First-principles data

compound, space group, case, method, volume per atom [A^3/atom], lab value
monoclinic MoVTaO8, Cm, -1.5% biaxial strain in the (100) plane, GGA-PBEsol, 13.0, -
Fe2PCl, P4mm, -1% uniaxial strain along [110], rev-vdW-DF2, 16.6, -
B2 MoTa, -, -, r²SCAN, 16.7, -
tetragonal perovskite barium titanate, -, +1.2% biaxial strain in the (110) plane, r²SCAN, 13.2, unstrained BaTiO3 (P4mm): volume = 12.86 Å³/atom (diffraction)
red mercuric iodide, -, -, rev-vdW-DF2, 40.7, volume = 39.46 Å³/atom (diffraction)
14H-silicon carbide, -, +1.6% biaxial strain in the (0001) plane, MACE-MPA-0 (machine-learned potential), 10.9, unstrained SiC (P3m1): volume = 10.35 Å³/atom (diffraction)
cubic InDyLi2, Fm-3m, -, GGA-PBE, 21.2, -
orthorhombic Al8Cu3Ir, C222, +1% biaxial strain in the (001) plane, GGA-PBE, 15.4, -
GeMo3C3Sn, P3m1, at 10 GPa, GGA-PBE, 14.7, -
tetragonal ZrTi2CN2, I4/mmm, -3% biaxial strain in the (110) plane, SevenNet-0 (machine-learned potential), 10.5, -
Zr3SSe4Te, P3m1, -, PBE+D3(BJ), 24.5, -
rhombohedral ordered SnTe0.75Se0.25, R3m, -, PET-OMat-S (machine-learned potential), 32.5, -